DFT results

PET-MAD-S 1.6 (machine-learned potential) predicts that CdF6Sn (space group Fm-3m) has a V/N of 18.3 Å^3/atom. Experiment gives CdF6Sn (R-3) a volume of 15.06 Å³/atom (diffraction).

PET-OMat-S (machine-learned potential) predicts that Sr2Zn2O2SeTe (space group P3m1) has a V/N of 22.7 Å^3/atom.

r2SCAN+SOC predicts that LaPdSi (space group P-6m2) has a V/N of 22.5 Å^3/atom.

HSE06+D3(BJ) predicts that S3Se3Sn2Zr (space group P3m1) has a V/N of 22.9 Å^3/atom.